| Compound | Symmetry | Functional | Remark | Formation enthalpy [eV/atom] | measured |
|---|---|---|---|---|---|
| Li2SiO3 | Cmc21 | optB86b-vdW | doubtful: it includes the strain energy of another functional's geometry | -2.70 | formation enthalpy = -1648.1 kJ/mol (298 K) |
| Bi2SnS3 | Immm | DFT-PBE | - | -0.19 | - |
| Nb3TaO10 | P1 | DFT-PBEsol | - | -2.75 | - |
| Ni7Pt | C2/m | DFT-PBEsol | - | -0.02 | - |
| In3Ga3As4PSb | Pm | DFT (LDA) | doubtful: it includes the strain energy of another functional's geometry | -0.18 | - |
| γ-MoC | P-6m2 | DFT (LDA) | doubtful: it includes the strain energy of another functional's geometry | -0.22 | formation enthalpy = -8.4 kJ/mol (simple hexagonal, 298 K) |
| Nb5C2N3 | P-6m2 | DFT (LDA) | - | -1.05 | - |
| AgInCuSn | Pmn21 | PBEsol+D3(BJ) | doubtful: it includes the strain energy of another functional's geometry | 0.09 | - |
| In2GaNAs2 | Imm2 | DFT-PBEsol | - | -0.05 | - |
| ZrHfLaNaO6 | I-4 | DFT-PBE | - | -3.23 | - |
| Nb2MgPb2SrO9 | P-3m1 | r2SCAN+rVV10 | - | -2.66 | - |
| Al4GaIn3P6As2 | Cm | PET-OMAD-S (machine-learned potential) | - | -0.37 | - |
| InSb7 | Im-3m | PET-OMAD-S (machine-learned potential) | - | 0.15 | - |
| Zn5S3SeTe | Imm2 | DFT-r2SCAN | - | -0.84 | - |
| SiGeCO6 | P2 | revPBE | doubtful: it includes the strain energy of another functional's geometry | -1.51 | - |
| VTiSi4 | F222 | DFT-PBE | - | -0.51 | - |
| AlIn2AsSb2 | Imm2 | DFT-PBEsol | doubtful: it includes the strain energy of another functional's geometry | -0.14 | - |
| Hf2PbBaO6 | P4/mmm | DFT-PBE | doubtful: it includes the strain energy of another functional's geometry | -3.03 | - |
| W2NbTaS8 | Pmm2 | rev-vdW-DF2 | doubtful: it includes the strain energy of another functional's geometry | -1.07 | - |
| TiAl5 | P-62m | MACE-MPA-0 (machine-learned potential) | - | -0.13 | - |
| Sn2Mn3VTa2 | Amm2 | DFT-PBE | doubtful: it includes the strain energy of another functional's geometry | 0.15 | - |
| ZnCdGeO4 | Pmma | PW91 | doubtful: it includes the strain energy of another functional's geometry | -1.37 | - |
| BaSrBi6 | P4/mmm | DFT-PBE | - | -0.53 | - |
| Li2S3 | Cmc21 | DFT-PBE | doubtful: it includes the strain energy of another functional's geometry | -0.70 | - |
| WP | P-6m2 | DFT-PBEsol | - | -0.48 | - |
| HfGeSi2O8 | P21 | DFT-r2SCAN | - | -2.78 | - |
| Sb4S3Te3 | C2/m | PET-MAD-S 1.6+D3(BJ) (machine-learned potential) | - | -0.21 | - |
| Ta2AsP | P-6m2 | DFT-PBEsol | - | -0.82 | - |
| MgAs2O6 | P42/mnm | MACE-MPA-0 (machine-learned potential) | - | -1.65 | - |
| InSb | - | revPBE | doubtful: it includes the strain energy of another functional's geometry | -0.15 | formation enthalpy = -30.5 kJ/mol |
| ZrTa4C5 | Immm | MACE-MPA-0 (machine-learned potential) | - | -0.71 | - |
| CrVO4-type VFeO4 | - | DFT-r2SCAN | not the ground state | -2.16 | VFeO4 (P-1): formation enthalpy = -2.0072 eV/atom (298 K) |